DFT results

| crystal | space group | system | method | remark | result | measured |
|---|---|---|---|---|---|---|
| cubic CsPbF3 | Pm-3m | +1.5% biaxial strain in the (001) plane | DFT (PBEsol) | - | mean atomic volume 22.7 A^3/atom | unstrained CsPbF3 (Pm-3m): volume 21.77 Å³/atom (diffraction) |
| IrAl2 | P4/mmm | +3% biaxial strain in the (001) plane | DFT (LDA) | - | near-Fermi-level density of states (DOS, window half-width ≈ 0.2 eV) 0.359 states/eV per atom; average Fermi velocity 7.674 10⁵ m/s | - |
| ε-TiH<sub>2</sub> | I4/mmm, no. 139 | - | DFT (PBE) | - | mean atomic volume 7.2 A^3/atom | volume 7.25 Å³/atom (diffraction) |
| ordered FeS<sub>0.25</sub>Te<sub>0.75</sub> | P4mm, no. 99 | - | PBE+D3(BJ) | - | magnetic moment 0.56 μ_B/atom | - |
| TiWC | P3m1, no. 156 | ε<sub>biax</sub> = -1% in the (10-10) plane | DFT (r2SCAN) | - | mean atomic volume 12.4 A^3/atom | - |
| GeTe | - | free-standing 2D crystal | SevenNet-0 (machine-learned potential) | - | average two-dimensional elastic modulus E<sub>2D</sub> 24.79 N/m | - |
| PbSrZr<sub>2</sub>O<sub>6</sub> | I-42m, no. 121 | - | DFT (PBE) | without LO-TO splitting | top zone-centre optical mode 766 cm-1 | - |
| rock-salt TiC | Fm-3m, no. 225 | - | LAK | - | near-Fermi-level density of states (DOS, window half-width ≈ 0.2 eV) 0.120 states/eV per atom | - |
| MnP-type PdGe | Pnma | -1.5% uniaxial strain along [001] | DFT (PBE) | - | first-shell Ge bond distance (max.) 2.999 angstrom; average lateral strain 0.621 % | - |
| InBAsBi | R3m | - | r2SCAN+D3(BJ) | - | mean atomic volume 24.5 A^3/atom | - |
| WMo<sub>2</sub>S<sub>4</sub>Se<sub>2</sub> | Cm, no. 8 | uniaxial strain ε = +0.75% along [010] | PBE+D3(BJ) | doubtful | electron band mass 0.58 m₀ | - |
| In<sub>5</sub>BN<sub>6</sub> | Pmm2, no. 25 | - | DFT (PBE) | without LO-TO splitting | top zone-centre optical mode 943 cm-1 | - |
| ordered MgSnSe<sub>1.5</sub>S<sub>0.5</sub> | I4/mmm, no. 139 | external pressure of 1 GPa | DFT (LDA) | - | theoretical bandgap energy 0.00 eV | - |
| InP | - | - | rSCAN | - | theoretical lowest direct band-gap energy E<sub>dir</sub> 1.013 eV | band gap 1.3 eV (sphalerite) |
| GaS | - | free-standing 2D crystal, uniaxial strain ε<sub>yy</sub> = +1.6%, y in-plane and ⊥ shortest lattice vector | revPBE+D3(BJ) | - | lowest zone-centre optic mode frequency (negative when imaginary) 66.12 cm-1 | - |
| Au<sub>3</sub>TaS<sub>2</sub>Te<sub>2</sub> | Cmm2, no. 35 | - | DFT (r2SCAN) | - | m<sub>h</sub>* (harmonic average over directions) 0.355 m₀ | - |
| SnO | Pmn2<sub>1</sub>, no. 31 | ε<sub>biax</sub> = -1% in the (010) plane | rVV10 | without LO-TO splitting | top zone-centre optical mode 457 cm-1 | - |
| SnSi<sub>5</sub> | P2<sub>1</sub>/m, no. 11 | - | DFT (r2SCAN) | - | shortest Si–neighbor distance in the first coordination shell 2.340 angstrom; first-shell Si bond distance (max.) 2.596 angstrom | - |
| MnCu<sub>5</sub> | P2/m, no. 10 | uniaxial strain ε = +2.25% along [001] | MACE-MPA-0 (machine-learned potential) | - | strain energy E<sub>s</sub> 3.751 meV per atom; longitudinal stress in uniaxial tension (+) or compression (−) 4.278 GPa | - |
| CaVAsO<sub>6</sub> | Cm, no. 8 | - | DFT (PBEsol) | doubtful | m<sub>h</sub>* (harmonic average over directions) 6.344 m₀ | - |
| ordered Hf<sub>0.5</sub>Zr<sub>0.5</sub>NI | - | free-standing 2D crystal | DFT (PBEsol) | doubtful | electron affinity (EA) 4.16 eV | - |
| GeSi<sub>2</sub> | P-3m1, no. 164 | uniaxial strain ε = -2.4% along [1-100] | HSE06@PBE | - | theoretical lowest direct band-gap energy E<sub>dir</sub> 1.882 eV | - |
| Mo<sub>3</sub>Fe<sub>3</sub>Al<sub>2</sub> | R-3m, no. 166 | lattice fixed to that of Mo<sub>3</sub>Fe<sub>3</sub>Ga<sub>2</sub> | PW91 | - | theoretical bandgap energy 0.00 eV | - |
| Hf<sub>2</sub>ZrNbO<sub>8</sub> | Pmm2, no. 25 | - | DFT (PBEsol) | doubtful: it includes the strain energy of another functional's geometry | E<sub>form</sub> -3.44 eV atom⁻¹ | - |